crystal & symmetry & case & lab value & method & remark & result \\
\hline
TiCoCuIn & F-43m & - & - & r²SCAN & without LO-TO splitting & highest optical phonon frequency at Γ 233 cm⁻¹ \\
La2AlGaO6 & R-3 & - & - & HSE06 & - & formation energy -3.12 eV per atom \\
Mg$_{2}$ZnO$_{3}$ & Immm & uniaxial strain ε = +1.6% along [001] & - & r²SCAN & - & strain energy 2.059 meV/atom; σ (uniaxial, tension positive) 4.404 GPa \\
NaFeO$_{6}$Br & P312 & - & - & r²SCAN & - & magnetization M 0.22 μB/atom \\
ordered BeZn$_{0.75}$Cd$_{0.25}$Se$_{2}$ & P1 & - & - & r²SCAN & - & directional harmonic mean hole mass ⟨1/m$_{h}$*⟩⁻¹ 0.434 m₀; frequency of the highest optical mode at Γ in the computed cell 513.8 cm⁻¹; ΔH$_{mix}$ relative to BeZnSe$_{2}$ (Pna21) and BeCdSe$_{2}$ (Pna21) 6.543 meV/atom \\
ordered AlP$_{0.125}$As$_{0.75}$Sb$_{0.125}$ & R3m & - & - & r²SCAN & - & formation energy -0.58 eV per atom \\
Au$_{7}$Co & Fm-3m & - & - & r²SCAN & not the ground state & mean density of states in a window of roughly ±0.2 eV centred on E$_{F}$ 0.309 states/eV per atom; spin polarisation near the Fermi level -4.93 %; max. atomic spin moment m$_{s}$ 2.112 μ_B \\
Mo$_{2}$AuC & R3m & - & - & PBEsol & - & minimum optical phonon frequency ω$_{min}$ at the Γ point (imaginary modes negative) 85.93 cm⁻¹; 300 K lattice-scattering resistivity in the basal plane 36.96 μΩ·cm; 300 K lattice-scattering resistivity along c 57.22 μΩ·cm; electron-phonon mass enhancement parameter λ 0.734; mean free path of electrons at 300 K 2.478 nm \\
hexagonal diamond Si & - & (0001) biaxial strain, ε = +1.5% & unstrained Si (4-layer polytype, P63/mmc): highest zone-centre phonon 516 cm⁻¹ (powder, Raman at room temperature) & PET-OMat-S (machine-learned potential) & without LO-TO splitting & highest optical phonon frequency at Γ 489 cm⁻¹ \\
4H-SiC & P6$_{3}$mc & (10-10) biaxial strain, ε = +3% & unstrained SiC (R3m): volume 10.35 Å³/atom (diffraction) & OFR2 & - & cell volume per atom 11.0 Å³/atom \\
Mo & - & - & resistivity 5.17 μΩ cm (273 K) & r²SCAN & - & ρ(300 K) 5.4 μΩ·cm \\
Zn3SSeTe & Cm & - & - & LDA & - & cell volume per atom 22.4 Å³/atom \\
LuYO3 & P21/m & - & - & HSE06 & doubtful & directional harmonic mean hole mass ⟨1/m$_{h}$*⟩⁻¹ 1.375 m₀ \\
Ta$_{8}$Ge$_{3}$C & P422 & - & - & HSE06 & - & mean density of states in a window of roughly ±0.4 eV centred on E$_{F}$ 0.387 states/eV per atom; G$_{H}$ 108.1 GPa; modulus of elasticity (Hill average) 280.3 GPa; C11 374.4 GPa; C12 158.1 GPa; C13 173.7 GPa \\
Ba$_{2}$AuAs & R-3m & same cell size and shape as Ba$_{2}$AuP & - & DD-RSH-CAM & - & calculated minimum direct band gap 0.991 eV \\
Sc$_{2}$N & P6$_{3}$mc & - & - & r2SCAN+rVV10 & - & mean density of states in a window of roughly ±0.2 eV centred on E$_{F}$ 0.699 states/eV per atom \\